Computed values

NbBe8Sn3Si4As16 (I-4, #82) was studied in HSE06, where its calculated electronic band gap equals 0.92 eV.
N-melilite (Y2Si3O3N4) was studied in r2SCAN+rVV10, where its calculated electronic band gap equals 3.23 eV.
Within r2SCAN+rVV10, Sr2Eu2In2N (I41/amd) is found to have a calculated electronic band gap of 0.00 eV.
inverse spinel Zn2SnO4 (Imma, #74) was studied in DD-RSH-CAM with spin-orbit coupling, where its calculated electronic band gap equals 4.34 eV.
Within r2SCANh, Be8PbSn7As12P4 (P1) is found to have a calculated electronic band gap of 1.00 eV.
Ca2GaSe4 (P21/c) was studied in HSE06, where its calculated electronic band gap equals 1.48 eV.
WTe3O12 (P-1, #2) was studied in r2SCAN+rVV10, where its calculated electronic band gap equals 2.57 eV.
Within HSE06, KZnSb (P4/nmm, #129) is found to have a calculated electronic band gap of 0.00 eV.
ordered Ga0.5Al0.5As0.5P0.5 (R3m, #160) was studied in an optimally tuned hybrid with spin-orbit coupling, where its calculated electronic band gap equals 2.01 eV.
Within PBE0, ordered Ba0.875Ca0.125O2 (Cm, #8) is found to have a calculated electronic band gap of 4.82 eV.
Within HSE06, TlCaHfF7 (Cmcm, #63) is found to have a calculated electronic band gap of 6.70 eV.
Measurements on Pb2MoO5 (C2/m) find a band gap of 4.25 eV (single crystal, optical absorption edge). Within HSE06, Pb2MoO5 (C2/m) is found to have a calculated electronic band gap of 3.78 eV.
Within HSE06, CaBiO2Cl (P2_1/m, #11) is found to have a calculated electronic band gap of 4.64 eV.
Within HSE06, weberite-type Pr3NbO7 (remark: 4f levels left out) is found to have a calculated electronic band gap of 4.29 eV.
Within PBEsol, YHf2N3 (P-3m1, #164) is found to have a calculated electronic band gap of 0.00 eV.
TiGeO4 (Cmmm, #65) was studied in HSE06, where its calculated electronic band gap equals 2.97 eV.
layered hexagonal MgMoN2 was studied in r²SCAN, where its calculated electronic band gap equals 0.85 eV.
In the lab, ZnGa2GeN4 (alloy, P63mc) shows a band gap of 3.02 eV. Within HSE06, ZnGa2GeN4 (Pmn2_1, #31) is found to have a calculated electronic band gap of 3.24 eV.
CoSi4 (I4/mmm) was studied in PBEsol, where its calculated electronic band gap equals 0.00 eV.
D03 FeCo3 was studied in r²SCAN, where its calculated electronic band gap equals 0.00 eV.
Sc2TeSe2 (Fddd, #70) was studied in HSE06+D3, where its calculated electronic band gap equals 0.52 eV.
Within HSE06+D3, schmitterite (UTeO5) (Pbcm, #57) is found to have a calculated electronic band gap of 3.98 eV.
Within HSE06, K2PdTe2 (Immm, #71) is found to have a calculated electronic band gap of 0.90 eV.
Within HSE06, Zn15MoO16 (Cm) is found to have a calculated electronic band gap of 0.00 eV.
When BP (F-43m) is measured, the band gap is 2.0 eV (298 K). Within r²SCAN, zinc-blende BP (F-43m) (no spin) is found to have a calculated electronic band gap of 1.41 eV.
Within HSE06, Ruddlesden–Popper BaLa2In2O7 is found to have a calculated electronic band gap of 4.09 eV.
Measurements on ZnSc2Se4 (Fd-3m) find a band gap of 1.35 eV (powder, diffuse reflectance). Within evGW0, spinel ZnSc2Se4 is found to have a calculated electronic band gap of 1.74 eV.
Within HSE06, La3CuSiSe7 (P63) is found to have a calculated electronic band gap of 2.30 eV.
Within r²SCAN, NaZnAs (P4/nmm) is found to have a calculated electronic band gap of 0.92 eV.
In the lab, AgAlSe2 (I-42d) shows a band gap of 2.5 eV. Within HSE06, chalcopyrite AgAlSe2 (I-42d, #122) is found to have a calculated electronic band gap of 2.32 eV.
Within HSE06, CaZn4O5 (P3m1, #156) is found to have a calculated electronic band gap of 1.99 eV.
Ca7MgTi8O24 (I-4m2) was studied in HSE06, where its calculated electronic band gap equals 3.91 eV.